{"compound": "β-SnSe", "space_group": "Cmcm", "system": "-0.8% biaxial strain in the (010) plane", "method": "rev-vdW-DF2", "atomic volume [A^3/atom]": 26.4, "lab value": "unstrained SnSe (Fm-3m): volume = 27.27 Å³/atom (diffraction)"}
{"compound": "CaBGeC", "space_group": "P4/nmm", "method": "GGA-PBEsol", "atomic volume [A^3/atom]": 14.8}
{"compound": "BeAl₂O₄ (beryllium aluminate)", "space_group": "Pnma", "system": "+1.12% [001]/[100] shear strain", "method": "GGA-PBE", "orientationally averaged effective hole mass (harmonic average) [m_0]": 1.136, "strain energy per atom [meV atom⁻¹]": 0.454, "τ [GPa]": 1.550}
{"compound": "TiTlCsBr₆", "space_group": "P3m1", "method": "r²SCAN", "orientationally averaged effective hole mass (harmonic average) [m_0]": 1.292}
{"compound": "SnLiKN₂", "space_group": "P4̄m2", "system": "ε_biax = +1% in the (100) plane, all other strains zero", "method": "r²SCAN", "electron effective mass m* [m_0]": 0.21}
{"compound": "Sr3Fe2O5", "space_group": "Immm", "system": "-1% biaxial strain in the (001) plane", "method": "DFT-LDA", "remark": "doubtful", "total magnetic moment per atom [Bohr magnetons per atom]": 0.50}
{"compound": "NiPdPtMn₃", "space_group": "Pmm2", "method": "PET-OMat-S (machine-learned potential)", "remark": "not the ground state; without LO-TO splitting", "ω_max(Γ) [1/cm]": 250}
{"compound": "In3PAsSb", "space_group": "Imm2", "system": "+1.5% biaxial strain in the (001) plane", "method": "GGA-PBE", "largest As–ligand distance in the first coordination shell [angstrom]": 2.698, "lattice strain Δd/d_0 of the (001) planes [%]": -1.651}
{"compound": "Sb2Se3", "system": "sheet, on the lattice of Sb2S3", "method": "PW91", "valence band maximum below the vacuum level [eV]": 5.09}
{"compound": "W₃VGe₂Si₆", "space_group": "Cm", "system": "-2% equibiaxial strain in (100)", "method": "GGA-PBEsol", "density of states within about 0.4 eV of the Fermi energy [states/eV per atom]": 0.257, "strain energy per atom [meV atom⁻¹]": 16.91, "mean in-plane normal stress in the tension-positive convention [GPa]": -10.20}
{"compound": "BaPtSi3", "space_group": "I4mm", "system": "-0.5% uniaxial strain along [001]", "method": "GGA-PBEsol", "lowest ω_opt(Γ) (< 0 if imaginary) [1/cm]": 117.5}
{"compound": "Mg3ZnS2Se2", "space_group": "I4/mmm", "method": "GGA-PBEsol", "remark": "doubtful: the gap is so narrow that the bands may be crossed or inverted", "theoretical electronic band gap [eV]": 0.13}
{"compound": "Na₄SnS₄ (sodium tetrathiostannate)", "space_group": "P4̄2₁c", "system": "+2% [110] uniaxial strain, lateral dimensions fixed", "method": "GGA-PBE", "electron effective mass m* [m_0]": 0.32}
{"compound": "Pt₂CsS₃", "space_group": "R3̄m", "method": "HSE06@PBE", "theoretical electronic band gap [eV]": 2.20}
{"compound": "ZnO (zinc oxide)", "space_group": "Fm3̄m", "system": "constrained to the NiO lattice", "method": "DFT-LDA", "K_0 [GPa]": 359, "lab value": "unstrained ZnO (wurtzite, P63mc): bulk modulus = 142.4 GPa"}
{"compound": "ZrSiS (zirconium silicon sulfide)", "space_group": "P4/nmm", "method": "optB88-vdW", "K_0 [GPa]": 130, "lab value": "bulk modulus = 141 GPa (tetragonal PbFCl-type, high-pressure synchrotron XRD)"}
{"compound": "Sn₄La₂LiNaO₁₂", "space_group": "Pm", "method": "PBEsol+U", "electron effective mass m* [m_0]": 0.44}
{"compound": "delta-HAlO₂", "space_group": "Pmn2₁", "system": "at 5 GPa", "method": "GGA-PBE", "lowest ω_opt(Γ) (< 0 if imaginary) [1/cm]": 278.4, "one-third of the trace of the high-frequency dielectric tensor": 3.187, "long-wavelength refractive index n_∞ averaged over polarisation directions": 1.785, "lab value": "HAlO2 (boehmite, Cmcm) at ambient pressure: refractive index = 1.624 (at 589.6 nm)"}
{"compound": "Sr2HfSnO6", "space_group": "Fm-3m", "method": "GGA-PBE", "theoretical electronic band gap [eV]": 3.81}
{"compound": "CuNi₆Co", "space_group": "P4/mmm", "system": "uniaxial strain ∥ [001]: +0.8%", "method": "GGA-PBE", "total magnetic moment per atom [Bohr magnetons per atom]": 0.65}
{"compound": "CoKO₂", "space_group": "Cmme", "system": "+3% equibiaxial strain in (001)", "method": "DFT-LDA", "remark": "doubtful", "orientationally averaged effective hole mass (harmonic average) [m_0]": 9.210}
{"compound": "Nb₂Se₃Te", "space_group": "P6̄m2", "system": "ordered P3m1 structure with 15% unlike-atom pairs", "method": "SevenNet-0 (machine-learned potential)", "remark": "doubtful: it includes the strain energy of another functional's geometry", "E_f [eV/atom]": -0.74}
{"compound": "Bi₃InTe₃", "space_group": "R3m", "system": "+2% equibiaxial strain in (0001)", "method": "optB88-vdW", "strain energy per atom [meV atom⁻¹]": 1.921, "mean in-plane normal stress in the tension-positive convention [GPa]": 0.565}
{"compound": "CdSrLi₂Sb₂", "space_group": "Pmc2₁", "method": "GGA-PBEsol", "theoretical smallest valence-to-conduction band gap at the same k-point [eV]": 0.420}
{"compound": "Tc₂N₃F₃", "space_group": "C2", "method": "GGA-PBEsol", "atomic volume [A^3/atom]": 12.2}
{"compound": "ZnCdS₂", "space_group": "P6₃mc", "method": "HSE06@PBE", "theoretical electronic band gap [eV]": 2.26}
{"compound": "Ta₂NbTi₂C₅", "space_group": "R3m", "system": "-1.5% equibiaxial strain in (0001)", "method": "PET-MAD-S 1.6 (machine-learned potential)", "strain energy per atom [meV atom⁻¹]": 6.920, "mean in-plane normal stress in the tension-positive convention [GPa]": -6.955}
{"compound": "Cu₃CdO₄", "space_group": "Pm", "system": "at 10 GPa", "method": "PW91+U", "DOS at the Fermi level [states/eV per atom]": 0.518}
{"compound": "Nb₃S₄Se₂", "system": "two-dimensional structure", "method": "GFN1-xTB (tight binding)", "density of states within about 0.2 eV of the Fermi energy [states/eV per atom]": 1.511}
{"compound": "ZnGeN2", "space_group": "R3m", "method": "GGA-PBE", "remark": "doubtful", "average Ge-site bond length (first coordination sphere) [angstrom]": 1.794}
{"compound": "GaInLu₂O₆", "space_group": "P6̄m2", "method": "MACE-MPA-0 (machine-learned potential)", "remark": "without LO-TO splitting", "ω_max(Γ) [1/cm]": 661}
{"compound": "SnC (tin carbide)", "space_group": "R3m", "system": "+1.5% equibiaxial strain in (0001)", "method": "PET-MAD-S 1.6+D3(BJ) (machine-learned potential)", "strain energy per atom [meV atom⁻¹]": 7.179, "mean in-plane normal stress in the tension-positive convention [GPa]": 4.715}